We ran SOGGA11 on Hf2IrNi3 [R-3m, no. 166] and found that its V/N is 15.1 Å^3/atom.

We ran DFT-PBEsol on TiPdNi2Ge2 [P4mm, no. 99] and found that its V/N is 13.6 Å^3/atom.

We ran DFT-HSE06 on B19 VPt [Pmma] (-0.8% uniaxial strain along [010]) and found that its V/N is 13.8 Å^3/atom. Experimentally, unstrained VPt (P4/mmm) has a volume of 14.08 Å³/atom (diffraction).

When antiperovskite Mn4N [Pm-3m] is calculated with DFT-PBEsol, the V/N is 10.0 Å^3/atom. As measured, it has a volume of 11.57 Å³/atom (diffraction).

When CaPdO3 [P6_322, no. 182] is calculated with SevenNet-l3i5 (machine-learned potential), the V/N is 14.2 Å^3/atom.

We ran DFT-PBEsol on marcasite-type ruthenium dinitride and found that its V/N is 8.8 Å^3/atom.

When Mg2Zr2Zn [I4/mmm, no. 139] is calculated with optB86b-vdW, the V/N is 20.3 Å^3/atom.

We ran DFT-PBEsol on LaInF6 [Fm-3m, no. 225] (+1% (001) biaxial strain) and found that its V/N is 21.6 Å^3/atom.